Computed values

With GGA-PBEsol, we obtain for Mg2La3Sn (space group Cmmm) (-1.2% uniaxial strain along [010]) a volume of 29.3 Å³/atom.

With r²SCAN, we obtain for Ti6MoFe (space group #139) (+0.75% [001] uniaxial strain) a volume of 15.9 Å³/atom.

With GGA-PBEsol, we obtain for Sc2AsBi (space group P4/mmm) a volume of 23.1 Å³/atom.

With rev-vdW-DF2, we obtain for manganese disulfide (space group #42) a volume of 16.1 Å³/atom. Experiment gives MnS2 (Pa-3) a volume of 18.76 Å³/atom (diffraction).